First-principles data

## tetragonal ordered Ge0.75Si0.25 in P-4m2
DFT-PBEsol results
length of lattice vector a: 3.964 Å
c lattice constant: 5.605 Å
mass per unit volume: 4.638 g/cm3
mean NN distance: 2.418 Å
mean nearest-neighbour (NN) distance of germanium for a coordination number of 4: 2.434 Å

## monoclinic BiSbSeTe2 in Pm, P at the Te position (P_Te) (next to 2 Bi and 1 Sb), 25% P
PBE+D3(BJ) results
length of lattice vector a: 7.250 Å
b-axis length: 4.150 Å
c lattice constant: 9.941 Å
⟨d⟩ from the doped site to its 3 NNs: 2.715 Å
change in cell volume per atom: -7.020 %

## Cu2GaAlO4 in P-6m2
DFT-PBE results
length of lattice vector a: 2.951 Å
c lattice constant: 23.01 Å

## cubic MnPd2Li in Fm-3m
DFT-PBEsol results
length of lattice vector a: 6.014 Å

## trigonal Ga3AsSb2 in P3m1, Mg at the Ga position (Mg_Ga) (next to 1 As and 3 Sb), 1 in 12
DFT-PBE results
length of lattice vector a: 4.280 Å
c lattice constant: 10.65 Å
⟨d⟩ from the doped site to its 4 NNs: 2.707 Å
change in cell volume per atom: 0.813 %

## rhombohedral Hf2CuAl3 in R-3m
DFT-PBE results
length of lattice vector a: 5.273 Å
c lattice constant: 12.47 Å

## monoclinic BiSb3Se3Te3 in Cm, S at the Se position (S_Se) (site 2 of 3), 1 in 9
PBE+D3(BJ) results
length of lattice vector a: 7.224 Å
b-axis length: 4.169 Å
c lattice constant: 19.42 Å
⟨d⟩ from the doped site to its 3 NNs: 2.704 Å
change in cell volume per atom: -0.550 %

## orthorhombic Mn3Co3Ge2 in Amm2
DFT-PBE results
length of lattice vector a: 4.150 Å
b-axis length: 5.180 Å
c lattice constant: 8.749 Å

## HfZrS2Se2 in P3m1, under +2.4% of biaxial strain in the (0001) plane
PBE+D3(BJ) results
length of lattice vector a: 3.759 Å
c lattice constant: 11.69 Å

## rhombohedral TiTaC2 in R-3m, F at the C position (F_C), 1 in 14
DFT-PBEsol results
length of lattice vector a: 3.105 Å
c lattice constant: 15.19 Å
⟨d⟩ from the doped site to its 6 NNs: 2.356 Å
change in cell volume per atom: 1.254 %

## hcp Sc in P63/mmc
DFT-PBEsol results
length of lattice vector a: 3.275 Å
c lattice constant: 5.078 Å
mass per unit volume: 3.165 g/cm3
mean NN distance: 3.166 Å
closest atom–atom distance: 3.166 Å
observed: a = 3.31, c = 5.28 Å (hexagonal), density 2.989 g/cm³ (α, 273 K)

## La5Pb3 in P63/mcm
DFT-r2SCAN results
length of lattice vector a: 9.592 Å
c lattice constant: 7.134 Å

## W2S3Se in P3m1, Cl substituting for Se, 1 in 4
rev-vdW-DF2 results
length of lattice vector a: 3.185 Å
c lattice constant: 12.62 Å
⟨d⟩ from the doped site to its 3 NNs: 2.519 Å
change in cell volume per atom: -0.673 %

## orthorhombic CrTaO4 (chromium tantalate) in Cmmm
DFT-PBE results
length of lattice vector a: 6.519 Å
b-axis length: 6.640 Å
c lattice constant: 3.074 Å
mass per unit volume: 7.411 g/cm3
mean NN distance: 1.996 Å
closest atom–atom distance: 1.985 Å

## monoclinic Zr2NiP in P21/m
DFT-PBE results
length of lattice vector a: 5.263 Å
b-axis length: 3.647 Å
c lattice constant: 7.477 Å
mass per unit volume: 6.718 g/cm3
mean NN distance: 2.504 Å
conventional unit-cell parameter β: 110.4 degrees
observed: a = 5.264, b = 3.676, c = 7.293 Å (experimental cell quoted from ICSD 84826, on the paper's own axes)

## tetragonal CdAl2S4 (cadmium thioaluminate) in I41/amd
DFT (LDA) results
length of lattice vector a: 7.185 Å
c lattice constant: 10.15 Å

## monoclinic Ir2PtPdSi4 in Pm
DFT-PBEsol results
length of lattice vector a: 5.421 Å
b-axis length: 3.524 Å
c lattice constant: 6.027 Å
conventional unit-cell parameter β: 90.10 degrees

## trigonal ordered Si0.5Ge0.25Sn0.25 in P3m1
DFT-PBEsol results
length of lattice vector a: 4.061 Å
c lattice constant: 6.723 Å

## rhombohedral CoCuSi4 in R-3m, Ag at the Cu position (Ag_Cu), 1 in 4
DFT-PBE results
length of lattice vector a: 3.881 Å
c lattice constant: 19.58 Å
⟨d⟩ from the doped site to its 8 NNs: 2.559 Å
change in cell volume per atom: 3.214 %

## rhombohedral ordered Mg0.4Zn0.6O in R3m, Mn at the Zn position (Mn_Zn) (site 3 of 3), 16.7% Mn
DFT-PBEsol results
length of lattice vector a: 3.240 Å
c lattice constant: 39.57 Å
⟨d⟩ from the doped site to its 4 NNs: 2.012 Å
change in cell volume per atom: 1.040 %

## SbTaS4, 2D form
DFT-PBE results
length of lattice vector a: 3.628 Å
b-axis length: 6.577 Å
mean NN distance: 2.501 Å
thickness t measured between outermost atomic centres: 2.890 Å
mean nearest-neighbour (NN) distance of tantalum for a coordination number of 6: 2.485 Å

## trigonal TaSi2 (tantalum disilicide) in P3212
DFT-r2SCAN results
length of lattice vector a: 4.780 Å
c lattice constant: 6.555 Å

## GaB5As6 in Cm, Si substituting for As (site 5 of 6), 1 in 18
DFT-r2SCAN results
length of lattice vector a: 13.06 Å
b-axis length: 3.423 Å
c lattice constant: 8.343 Å
⟨d⟩ from the doped site to its 4 NNs: 2.044 Å
change in cell volume per atom: -0.681 %

## hexagonal FeNbSe4 in P-6m2
rev-vdW-DF2 results
length of lattice vector a: 3.389 Å
c lattice constant: 12.23 Å

## monoclinic ordered Hf0.5Ti0.5O2 in P21/m, F at the O position (F_O) (site 2 of 4), 6.25% F
DFT-PBEsol results
length of lattice vector a: 6.254 Å
b-axis length: 3.882 Å
c lattice constant: 9.128 Å
⟨d⟩ from the doped site to its 2 NNs: 2.020 Å
change in cell volume per atom: 0.463 %

## orthorhombic Nb3AsP2 in Imm2, Pb at the As position (Pb_As) (site 2 of 2), 16.7% Pb
DFT-r2SCAN results
length of lattice vector a: 3.407 Å
b-axis length: 10.19 Å
c lattice constant: 11.55 Å
⟨d⟩ from the doped site to its 6 NNs: 2.746 Å
change in cell volume per atom: 1.557 %

## trigonal ordered Sn0.125Ge0.625Si0.25 in P3m1, As at the Sn position (As_Sn), 1 in 4
DFT-PBE results
length of lattice vector a: 4.073 Å
c lattice constant: 13.43 Å
⟨d⟩ from the doped site to its 4 NNs: 2.535 Å
change in cell volume per atom: -0.895 %

## SiGe3S8 in C2
DFT-PBE results
length of lattice vector a: 8.470 Å
b-axis length: 8.392 Å
c lattice constant: 8.338 Å
mass per unit volume: 2.815 g/cm3
mean NN distance: 2.201 Å
conventional unit-cell parameter β: 90.10 degrees

## rhombohedral ordered Sn0.125Si0.875 in R3, Sb at the Sn position (Sb_Sn), 1 in 4
DFT-PBE results
length of lattice vector a: 9.727 Å
c lattice constant: 5.831 Å
⟨d⟩ from the doped site to its 4 NNs: 2.644 Å
change in cell volume per atom: -0.002 %

## Ru2B3 in P63/mmc
DFT-r2SCAN results
length of lattice vector a: 2.910 Å
c lattice constant: 12.78 Å
observed: a = 2.905, c = 12.81 Å (hexagonal)

## rock-salt PbSe in Fm-3m
DFT-PBEsol results
length of lattice vector a: 6.102 Å
mass per unit volume: 8.368 g/cm3
mean NN distance: 3.051 Å
closest atom–atom distance: 3.051 Å
observed: a = 6.121 Å (298 K, diffraction), density 8.15 g/cm³ (300 K)

## PbZnS2 in P63mc
rev-vdW-DF2 results
length of lattice vector a: 3.892 Å
c lattice constant: 14.70 Å